Simulation summary

crystal, space group, system, measured, method, remark, calculated electronic band gap [eV]
trigonal Fe2S3 (iron(III) sulfide), P-31c, -, -, HSE06, -, 0.00
C6H2Cl4, P21/c, -, -, HSE06+D3(BJ), -, 4.49
LaPdAl, Pnma, -, -, PBEsol+SOC, -, 0.00
monoclinic N2ScY, C2/m, -, -, LDA, -, 0.00
orthorhombic Ag3CuLiZn4, Imm2, under biaxial strain of +0.5% in the (010) plane, -, HISS, -, 0.00
cubic GaIrRuZn, F-43m, -, -, WC, -, 0.00
1T-palladium diselenide, -, uniaxial strain ε = +2% along [1-100], "unstrained PdSe2 (layered pentagonal, Pbca): band gap 0.5 eV (optical transmission and reflection)", r²SCAN, -, 0.00
monoclinic IrTi4Zr, C2/m, under biaxial strain of +2.25% in the (001) plane, -, HSE06, -, 0.00
rhombohedral BO3Rh, R-3c, -, -, DD-r2SCANH, -, 2.80
trigonal CNbZr, P-3m1, -, -, r2SCAN-L, -, 0.00
hexagonal BaPb5, P6/mmm, same cell size and shape as BaSn5, -, r²SCAN, -, 0.00
orthorhombic GeN4SiZr, Imma, under biaxial strain of +0.5% in the (001) plane, -, HSE06, -, 1.61
orthorhombic Cd8SSe5Te2, F222, -, -, HSE06, -, 0.00
La2Te3, Fddd, -, La2Te3 (I-43d): band gap 1.4 eV, HSE06, -, 1.62
trigonal Al2MgO6Si, P-3m1, -, -, rev-vdW-DF2, -, 1.31
cubic Cu3W, Fm-3m, under biaxial strain of -3.6% in the (001) plane, -, WC, -, 0.00
triclinic C2H6N10O2, P-1, under biaxial strain of -2% in the (001) plane, -, B1WC, -, 4.66
tetragonal MnNbNi2, I4/mmm, "spiral order, spins rotating in 120° steps", -, HSE06, -, 0.00
hexagonal LuI3 (lutetium iodide), P63/m, under +5.4% shear between [0001] and [11-20], unstrained LuI3 (R-3): band gap 4.2 eV, rev-vdW-DF2, -, 2.18
monoclinic CoGe2Ir2PtSi6, Pm, -, -, HISS+SOC, -, 0.00
monoclinic GaPRb, C2/m, -, -, MN12-SX, -, 0.80
trigonal CoNi2Si4V2, P3m1, -, -, HSE06, -, 0.00
orthorhombic ZnP2 (zinc diphosphide), Pna21, -, "ZnP2 (β, monoclinic): band gap 1.6 eV (single crystal, exciton series limit, exciton absorption series)", HSE06, -, 2.25
Ge3Sn2SeTe4, Imm2, -, -, LDA, doubtful: the gap is so narrow that the bands may be crossed or inverted, 0.05